Q: What does SevenNet-l3i5 (machine-learned potential) give for CoZnOTe in R3m (+1% biaxial strain in the (0001) plane)?
A: The energy relative to the unstrained cell is 1.218 meV/atom and the mean in-plane stress, positive in tension is 1.157 GPa.

Task: estimate the LAK result for Mo₃Co₃Ge₂Si in P-6.
Answer: density of states within about 0.2 eV of the Fermi level 0.957 states/eV per atom

Q: What does PBE give for ZnSiN₂ in R3m (-1% biaxial strain in the (0001) plane) (remark: without LO-TO splitting)?
A: The highest zone-center phonon is 996 cm⁻¹.

Task: estimate the WC result for YNiC₂ in Amm2.
Answer: volume 12 Å³ per atom

Q: What does PBE0@PBE give for K3NbO8 in I-42m (+3.6% biaxial strain in the (100) plane)?
A: The theoretical smallest direct gap is 6.005 eV.

Q: What does HSE06@PBE give for Ba2AlTaO6 in P4/mmm (+2% biaxial strain in the (100) plane)?
A: The theoretical smallest direct gap is 3.243 eV.

Q: What does r2SCAN give for a freestanding sheet of ordered InSe₀.₅S₀.₅ (+1.2% biaxial strain in its plane)?
A: The mean distance to the nearest neighbour is 2.602 Å, the height between the outermost atoms is 5.181 Å, the shortest distance from S to its first shell of neighbours is 2.560 Å and the longest distance from S to its first shell of neighbours is 2.560 Å.

Task: estimate the PBEsol result for AuCuSn₂ in Imm2.
Answer: density of states within about 0.2 eV of the Fermi level 0.310 states/eV per atom

Q: What does PBE give for a freestanding sheet of Nb₃SnS₈?
A: The work function is 5.6 eV.

Task: estimate the PBE result for CaF2-type CoSi₂.
Answer: volume 13 Å³ per atom
In the lab, it shows a volume of 12.87 Å³/atom (diffraction).

Task: estimate the LDA result for Hf₄VCN₄ in R3m.
Answer: density of states within about 0.2 eV of the Fermi level 0.420 states/eV per atom and largest spin moment on one atom 0.001 μB

Task: estimate the PBE result for ordered Hg₀.₈Zn₀.₂S in R3m.
Answer: lattice constant a 4.151 Å, lattice constant c 51.20 Å, density 6.701 g/cm³, mean distance to the nearest neighbour 2.515 Å, shortest distance from S to its first shell of neighbours 2.346 Å and longest distance from S to its first shell of neighbours 2.582 Å

Task: estimate the PBE result for BaCaTi2O6 in R3m.
Answer: lowest optical phonon at the zone centre (negative if imaginary) -116.5 cm⁻¹

Task: estimate the PBE result for Ta2MoIn in Fm-3m.
Answer: volume 18 Å³ per atom

Q: What does PBE give for ordered Cs₀.₅Rb₀.₅PbBr₃ in P4/mmm (remark: doubtful: it includes the strain energy of another functional's geometry)?
A: The formation energy is -1.4 eV per atom.

Q: What does WC give for Pb₄C₃Ge in R3m?
A: The density of states within about 0.2 eV of the Fermi level is 0.216 states/eV per atom.